PBE gives BaCaMn2O6 [Fm-3m] (remark: not the ground state) a calculated density of 5.482 g/cm3, an average distance from each atom to its closest neighbor of 2.096 Å, an a-axis lattice constant of 7.744 Å and an average of the 6 shortest interatomic distances from the Mn site of 1.936 Å.

PW91+SOC predicts that a 2D sheet of FeSe (-1.5% biaxial strain in its plane) (remark: doubtful) has an electronic density of states near the Fermi level (within about 0.2 eV) of 0.741 states/eV per atom.

PBE gives CrVO4 [Cmmm] a volume of 9.8 Å³/atom. In the lab, CrVO4 (Cmcm) shows a volume of 11.38 Å³/atom (diffraction).

PET-MAD-S 1.6 (machine-learned potential) gives WSiC2 [P3m1] a formation enthalpy of 0.16 eV atom⁻¹.

PBE0 gives Sb2SSeTe [R3m] (-2.25% biaxial strain in the (0001) plane) (remark: doubtful: the step to a band edge, which was taken from another method's bands, may not hold here) a calculated smallest direct gap of 0.961 eV.

Buckingham (force field) gives anatase (TiO2) (-2% biaxial strain in the (100) plane) a softest optical mode frequency at q = 0 (negative if unstable) of 221.6 1/cm.

PBEsol predicts that L10 FePt [P4/mmm] has a longitudinal wave velocity of the polycrystalline aggregate of 4.952 km s⁻¹, a transverse acoustic velocity v_T in polycrystalline form of 2.664 km s⁻¹ and a Debye temperature (elastic) of 372.8 K. Experimentally, FePt (L1_0, P4/mmm) has a Debye temperature of 340 K (correlated Debye model).

PBE gives Sc2InGaO6 [P-3m1] a volume of 12.5 Å³/atom.